{"formula": "Fe3N2S", "sg": "Imm2", "case": "double counting: fixed, bands: pbesol, kelvin: 600", "xc": "PBEsol+DMFT at 600 K with a fixed double counting, paramagnetic", "paramagnet's gap by DMFT [eV]": 0.0, "mass enhancement by DMFT": 3.20, "electronic heat capacity coefficient γ by DMFT, per formula unit [mJ/(mol K²)]": 56.2, "paramagnet's largest lasting local moment along one axis by DMFT [μB]": 1.72, "largest instantaneous local moment along one axis by DMFT [μB]": 2.46}
{"formula": "Cu2MnTiO6", "sg": "P21/m", "xc": "r2SCAN+U", "volume [Å³ per atom]": 10}
{"formula": "Li5GaS4", "sg": "P3121", "case": "(10-12) surface", "xc": "DFT-r2SCAN", "surface energy [J/m²]": 0.4}
{"formula": "trigonal ReHgCl₆", "sg": "P-31c", "case": "(10-13) slab", "xc": "r2SCAN+rVV10", "surface energy [J/m²]": 0.3}
{"formula": "hexagonal Mn₅Ge₃", "sg": "P6₃/mcm", "xc": "DFT-PBEsol", "largest atomic moment [μB]": 2.84, "magnetisation [T]": 1.40, "size of the spin polarisation at Fermi level [%]": 29, "lead of parallel spins over the best other order [meV per magnetic atom]": 29, "measured": "ordered moment 2.6 μB (hexagonal D8_8 Mn5Si3-type, for Mn, magnetometry), saturation magnetisation 1.24 T"}
{"formula": "tetragonal ZnLaSiSb", "sg": "P-4m2", "xc": "r2SCAN+rVV10", "density [g/cm³]": 6.22, "energy above competing phases [meV/atom]": 86, "cohesive energy [eV/atom]": 4.07, "states at Fermi level [per eV per atom]": 0.23}
{"formula": "wurtzite cadmium telluride", "sg": "P6₃mc", "xc": "DD-r2SCANH with spin-orbit coupling", "calculated band gap [eV]": 1.8, "measured": "CdTe (P63mc): band gap 1.47 eV (film, UV-Vis absorption)"}
{"formula": "AlRhTiO5", "sg": "P2/c", "case": "no spin", "xc": "r2SCAN+U", "density [g/cm³]": 5.43}
{"formula": "BaAgSb", "sg": "I41md", "xc": "r2SCAN+rVV10", "density [g/cm³]": 6.45, "energy above competing phases [meV/atom]": 48, "cohesive energy [eV/atom]": 3.61}
{"formula": "monoclinic Ag₃Mg₃Sc₄", "sg": "P2₁/m", "xc": "DFT-r2SCAN", "volume [Å³ per atom]": 21}
{"formula": "rhombohedral W₂MgN₄", "sg": "R-3m", "xc": "the RPA on the bulk modulus (on r2SCAN's orbitals)", "bulk modulus by the RPA [GPa]": 305}
{"formula": "monoclinic Ru₂P₂Se", "sg": "P2₁", "xc": "r2SCAN+rVV10", "remark": "the magnetic order is undecided", "net moment [μB per atom]": 0.0}
{"formula": "trigonal phosphorus monoxide (PO)", "sg": "P-3m1", "xc": "DFT-HSE06", "calculated least direct gap [eV]": 1.39}
{"formula": "MoTcO5", "sg": "C2/c", "xc": "DFT-r2SCAN", "calculated band gap [eV]": 0.2}
{"formula": "rhombohedral V₃Hf₂KO₁₂", "sg": "R-3c", "xc": "G0W0 with the Bethe-Salpeter equation (from r2SCAN)", "energy of the lowest direct exciton by G0W0 and the Bethe-Salpeter equation [eV]": 3.85, "calculated binding energy of the exciton that the optical gap counts [eV]": 1.51}
{"formula": "tetragonal MoCoNiS₄", "sg": "I-42d", "xc": "r2SCAN+rVV10", "net moment [μB per atom]": 0.2}
{"formula": "tetragonal Rh₃ScGe", "sg": "P4/nmm", "xc": "DFT-r2SCAN", "remark": "the magnetic order is undecided", "net moment [μB per atom]": 0.0}
{"formula": "cubic Cu₄MgSb", "sg": "F-43m", "xc": "DFT-r2SCAN", "density [g/cm³]": 7.58, "energy above competing phases [meV/atom]": 122, "cohesive energy [eV/atom]": 3.35, "states at Fermi level [per eV per atom]": 0.33}
{"formula": "cubic cobalt(II) telluride (CoTe)", "sg": "F-43m", "xc": "DFT-r2SCAN", "energy of formation [eV per atom]": 0.0, "measured": "CoTe (P63/mmc): formation enthalpy -39 kJ/mol (298 K)"}
{"formula": "monoclinic NiCo₄", "sg": "P2₁/m", "xc": "PBEsol+DMFT at 600 K with a fixed double counting, paramagnetic", "paramagnet's gap by DMFT [eV]": 0.0, "mass enhancement by DMFT": 2.16, "electronic heat capacity coefficient γ by DMFT, per formula unit [mJ/(mol K²)]": 82.5, "largest instantaneous local moment along one axis by DMFT [μB]": 1.62, "paramagnet's largest lasting local moment along one axis by DMFT [μB]": 0.82}
{"formula": "tetragonal AuCoMn₄", "sg": "P4₂/mmc", "xc": "DFT-r2SCAN", "spin polarisation of a current along its best direction [%]": 7, "largest altermagnetic splitting [eV]": 0.60, "mean altermagnetic splitting [eV]": 0.098, "lead of the best altermagnetic order over the best other [meV per magnetic atom]": 18.0}
{"formula": "monoclinic scandium borate (ScBO₃)", "sg": "P2₁", "xc": "DFT-HSE06", "calculated least direct gap [eV]": 6.08}
{"formula": "NiBSb2", "sg": "Cmcm", "xc": "r2SCAN+rVV10", "density [g/cm³]": 7.21, "energy above competing phases [meV/atom]": 359, "cohesive energy [eV/atom]": 4.00, "states at Fermi level [per eV per atom]": 0.61}
{"formula": "monoclinic pentavanadium octasulfide (V₅S₈)", "sg": "C2/m", "xc": "DFT-r2SCAN", "bulk modulus [GPa]": 71}